{"formula": "Rb2NaHgF6(100) surface", "sg": "No. 87", "case": "film thickness 9.2 Å", "xc": "DFT-HSE06", "mean density of states in a window of roughly ±0.2 eV centred on EF [states/eV per atom]": 0.588}
{"formula": "Au2Ag12In5(110) surface", "sg": "No. 12", "case": "film thickness 13.3 Å", "xc": "DFT-HSE06", "remark": "doubtful", "mean density of states in a window of roughly ±0.2 eV centred on EF [states/eV per atom]": 0.261}
{"formula": "Ti2Pt3Zn", "sg": "C2/m", "case": "(100) surface, 4.1 Å film", "xc": "WC", "mean density of states in a window of roughly ±0.2 eV centred on EF [states/eV per atom]": 0.823, "electron spin polarization in an energy window around EF [%]": 3.47, "highest spin moment of any atom [Bohr magnetons]": 0.082}
{"formula": "Hf6CuZn5(001) surface", "sg": "No. 71", "case": "film thickness 6.9 Å", "xc": "DFT-r2SCAN", "mean density of states in a window of roughly ±0.2 eV centred on EF [states/eV per atom]": 0.956}
{"formula": "Cu2Al(10-10) surface", "sg": "No. 164", "case": "film thickness 3.6 Å", "xc": "DFT-HSE06", "mean density of states in a window of roughly ±0.2 eV centred on EF [states/eV per atom]": 0.363}
{"formula": "Ca6AuSb2(10-10) surface", "sg": "No. 189", "case": "film thickness 21.3 Å", "xc": "DFT-r2SCAN", "remark": "doubtful: the k-mesh, or the interpolation on it, may be too coarse", "mean density of states in a window of roughly ±0.2 eV centred on EF [states/eV per atom]": 0.289}
{"formula": "ruthenium monoboride(110) surface", "sg": "No. 109", "case": "film thickness 5.0 Å", "xc": "DFT-HSE06", "mean density of states in a window of roughly ±0.2 eV centred on EF [states/eV per atom]": 0.257}
{"formula": "TiRuRhZn", "case": "(110) film, about 8 Å thick, with Ir for the outermost Rh", "xc": "vdW-DF-cx", "mean density of states in a window of roughly ±0.2 eV centred on EF [states/eV per atom]": 0.620}
{"formula": "V2CAs2", "sg": "No. 166", "case": "two-dimensional crystal, 1-layer-thick film", "xc": "HSE12s", "mean density of states in a window of roughly ±0.2 eV centred on EF [states/eV per atom]": 0.349}
{"formula": "Zr2CoGa(100) surface", "sg": "No. 11", "case": "film thickness 10.2 Å", "xc": "DFT-r2SCAN", "mean density of states in a window of roughly ±0.2 eV centred on EF [states/eV per atom]": 0.569}
{"formula": "LaAuSn(11-20) surface", "sg": "No. 186", "case": "film thickness 9.5 Å", "xc": "DFT-PBEsol", "mean density of states in a window of roughly ±0.2 eV centred on EF [states/eV per atom]": 0.365}
{"formula": "Sc2N(001) surface", "sg": "No. 141", "case": "film thickness 7.1 Å", "xc": "DFT (LDA)", "mean density of states in a window of roughly ±0.2 eV centred on EF [states/eV per atom]": 1.121}
{"formula": "Ca4SnP(101) surface", "sg": "No. 123", "case": "film thickness 4.1 Å", "xc": "DFT-PBEsol", "mean density of states in a window of roughly ±0.2 eV centred on EF [states/eV per atom]": 0.780}
{"formula": "PtZnIn(110) surface", "sg": "No. 216", "case": "film thickness 4.3 Å", "xc": "TM", "mean density of states in a window of roughly ±0.2 eV centred on EF [states/eV per atom]": 0.360}
{"formula": "HfTiGe4", "sg": "Amm2", "case": "(010) surface, 7.4 Å film", "xc": "DFT-r2SCAN", "mean density of states in a window of roughly ±0.2 eV centred on EF [states/eV per atom]": 0.635}
{"formula": "ordered Sn0.25Ge0.75(010) surface", "sg": "No. 44", "case": "13.7 Å slab, dangling bonds saturated with H", "xc": "r2SCAN+SOC", "mean density of states in a window of roughly ±0.2 eV centred on EF [states/eV per atom]": 0.017}
{"formula": "NiCu2Al2", "sg": "Cm", "case": "(010) surface, 5.3 Å film", "xc": "HISS", "remark": "doubtful", "mean density of states in a window of roughly ±0.2 eV centred on EF [states/eV per atom]": 0.265}
{"formula": "CrNiP(001) surface", "sg": "No. 62", "case": "film thickness 6.7 Å", "xc": "DFT-HSE06", "remark": "not the ground state", "mean density of states in a window of roughly ±0.2 eV centred on EF [states/eV per atom]": 0.167, "electron spin polarization in an energy window around EF [%]": 51.00, "highest spin moment of any atom [Bohr magnetons]": 3.451}
{"formula": "TiWO3(100) surface", "sg": "No. 12", "case": "film thickness 10.4 Å", "xc": "DFT-r2SCAN", "mean density of states in a window of roughly ±0.2 eV centred on EF [states/eV per atom]": 0.489}
{"formula": "ordered Ta0.5Nb0.5N(11-20) surface", "sg": "No. 187", "case": "film thickness 8.8 Å", "xc": "DFT-PBEsol", "mean density of states in a window of roughly ±0.2 eV centred on EF [states/eV per atom]": 0.534}
{"formula": "YPt2GaSi(100) surface", "sg": "No. 129", "case": "film thickness 6.2 Å", "xc": "DFT-r2SCAN", "mean density of states in a window of roughly ±0.2 eV centred on EF [states/eV per atom]": 0.597}
{"formula": "LaTiGe", "sg": "P4/nmm", "xc": "DFT-PBEsol", "mean density of states in a window of roughly ±0.2 eV centred on EF [states/eV per atom]": 1.273, "electron spin polarization in an energy window around EF [%]": -2.29, "highest spin moment of any atom [Bohr magnetons]": 0.100}
{"formula": "ErTiGe", "sg": "P4/nmm", "xc": "DFT-r2SCAN", "mean density of states in a window of roughly ±0.2 eV centred on EF [states/eV per atom]": 1.990, "electron spin polarization in an energy window around EF [%]": -82.96, "highest spin moment of any atom [Bohr magnetons]": 2.586, "measured": "ordered moment 8.6 μB (for Er, 2 K, neutron powder diffraction)"}
{"formula": "Pd4Au4Bi", "case": "(100) film, about 9 Å thick (on the ordered crystal's own axes)", "xc": "DFT-HSE06", "mean density of states in a window of roughly ±0.2 eV centred on EF [states/eV per atom]": 0.392}
{"formula": "W2Ga2Al7(010) surface", "sg": "No. 12", "case": "film thickness 8.1 Å", "xc": "HISS+SOC", "mean density of states in a window of roughly ±0.2 eV centred on EF [states/eV per atom]": 0.430}
{"formula": "LaRhGa", "sg": "P4/nmm", "case": "(100) surface, 8.6 Å film", "xc": "mBEEF", "mean density of states in a window of roughly ±0.2 eV centred on EF [states/eV per atom]": 0.679}
{"formula": "Y3RhPd2Sn3", "sg": "No. 189", "xc": "mBEEF", "mean density of states in a window of roughly ±0.2 eV centred on EF [states/eV per atom]": 0.423}
{"formula": "PtPd3", "sg": "P-6m2", "xc": "DFT-PBEsol", "mean density of states in a window of roughly ±0.2 eV centred on EF [states/eV per atom]": 2.013, "⟨vF⟩ [10⁵ m/s]": 2.606}
{"formula": "Au8Ag(110) surface", "sg": "No. 139", "case": "film thickness 6.1 Å", "xc": "DFT-HSE06", "remark": "doubtful", "mean density of states in a window of roughly ±0.2 eV centred on EF [states/eV per atom]": 0.282}
{"formula": "LaYRhCu(110) surface", "sg": "No. 216", "case": "film thickness 9.9 Å", "xc": "DFT-HSE06", "remark": "doubtful", "mean density of states in a window of roughly ±0.2 eV centred on EF [states/eV per atom]": 0.682}
{"formula": "SrPdSi3(100) surface", "sg": "No. 107", "case": "film thickness 8.5 Å", "xc": "optPBE-vdW", "remark": "doubtful", "mean density of states in a window of roughly ±0.2 eV centred on EF [states/eV per atom]": 0.372}
{"formula": "neodymium monotelluride", "case": "film with its surfaces parallel to the (001) planes, ≈10 Å thick, Nd → Mn substitution at the outermost Nd sites", "xc": "PBEsol+SOC", "remark": "doubtful", "mean density of states in a window of roughly ±0.2 eV centred on EF [states/eV per atom]": 1.881}